Computed values

ordered BaZn0.5Cd0.5 (Fm-3m, cubic)
functional: r²SCAN
enthalpy of formation: -0.24 eV per atom

Zr2PtIrSi2 (Pmn2_1, orthorhombic)
functional: PET-OMAD-S (machine-learned potential)
enthalpy of formation: -1.20 eV per atom

Cs2KInBrCl3 (Pm, monoclinic)
functional: GGA-PBEsol
enthalpy of formation: -1.66 eV per atom

vanadium diboride (R-3m, rhombohedral)
functional: MACE-MPA-0 (machine-learned potential)
enthalpy of formation: -0.60 eV per atom
observed: VB2 (P6/mmm): formation enthalpy -212 kJ/mol, or -0.733 eV per atom (at 298 K, by solute-solvent drop calorimetry)